How well do first-principles methods describe Cd3P2 (Pn-3m)?

Volume. Calculations give 23.78 Å³/atom with r²SCAN, 24.07 Å³/atom with PBE+rVV10L, 23.23 Å³/atom with PBEsol, 24.71 Å³/atom with MACE-MPA-0 (machine-learned potential), 22.9 Å³/atom with LDA, 24.93 Å³/atom with SevenNet-0 (machine-learned potential), 23.98 Å³/atom with PBE+D3, 24.72 Å³/atom with PET-OMat-S (machine-learned potential), 24.45 Å³/atom with PBE and 23.44 Å³/atom with r2SCAN+rVV10. In the lab it is 22.25 Å³/atom (diffraction).

Lattice constant a. Calculations give 6.131 Å with PBEsol and 6.196 Å with r²SCAN. In the lab it is 6.06 Å (diffraction).